[HSEsol] Mg2C3 [P2_1/c]: computed largest Eg near the Fermi energy = 2.378 eV, computed gap between the highest occupied and lowest unoccupied levels = 2.378 eV
[r2SCAN meta-GGA] MgZnGa4O8 [R3m], neutral Ga on the Mg site, 56-atom simulation cell: computed largest Eg near the Fermi energy = 2.750 eV, computed gap between the highest occupied and lowest unoccupied levels = 0.000 eV [experiment: undoped Zn0.5Mg0.5Ga2O4 (alloy, spinel, Fd-3m): optical gap = 4.75 eV (single crystal, pseudo-direct, optical absorption)]
[r2SCAN meta-GGA] CdHg2ZnS4 [R3m]: computed largest Eg near the Fermi energy = 0.628 eV, computed gap between the highest occupied and lowest unoccupied levels = 0.628 eV
[HSEsol] LaTiNbO6 [C2], S substituting for O (site 2 of 6), 1 in 24 (remark: doubtful: the cells may differ in a second way, such as a distortion that only some of them made, so their differences needn't come from the stated change): computed largest Eg near the Fermi energy = 3.612 eV, computed gap between the highest occupied and lowest unoccupied levels = 3.612 eV
[HSE06 hybrid DFT] Pb6S5Te [P-3m1], substitutional Sb impurity at the S site (site 2 of 3), 1 out of 15: computed largest Eg near the Fermi energy = 0.673 eV, computed gap between the highest occupied and lowest unoccupied levels = 0.000 eV
[MS-B86bl] YAlO3 perovskite: computed largest Eg near the Fermi energy = 6.120 eV, computed gap between the highest occupied and lowest unoccupied levels = 6.120 eV
[DD-r²SCANH] orthorhombic MgGeN2 [Pna21], Mn substituting for Ge, 1 in 8 (remark: doubtful): computed largest Eg near the Fermi energy = 2.377 eV [experiment: MgGeN2 (Pna21): band gap = 4.28 eV (film, optical transmittance)]
[DFT (PBEsol)] TiSi7C8 [P3m1], substitutional N impurity at the C site (site 4 of 8), 4.17% N doping (remark: doubtful: the moment doesn't fit the electron count, so bands are partly filled on this k-mesh): computed largest Eg near the Fermi energy = 1.026 eV, computed gap between the highest occupied and lowest unoccupied levels = 0.000 eV